DFT results

compound  symmetry  system  theory  remark  formation energy [eV per atom]  measured
BaSrNb2O6  Fm-3m  -  DFT-PBEsol  -  -3.0  -
CuTi  Cmcm  -  PET-MAD-S 1.6 (machine-learned potential)  doubtful: it relaxed to a cell whose proportions differ from the given one's by over 8%  -0.1  CuTi (P4/nmm): formation enthalpy -19.2 kJ/mol, or -0.0995 eV/atom (powder, high-temperature calorimetry)
ScSbSeTe2  -  two-dimensional crystal  DFT-PBE  -  -0.7  -
ZrSSe  C2/m  -  DFT-r2SCAN  doubtful: it includes the strain energy of another functional's geometry  -1.7  -
RuZrSr2O6  I4/m  -  MACE-MPA-0 (machine-learned potential)  -  -2.7  -
Ta2O4S  C2/m  -  SevenNet-0 (machine-learned potential)  -  -2.3  -
HfZr2SiO8  Cmmm  -  AM05  doubtful: it includes the strain energy of another functional's geometry  -3.2  -
SnGeO4  P321  -  MACE-MPA-0 (machine-learned potential)  -  -1.6  -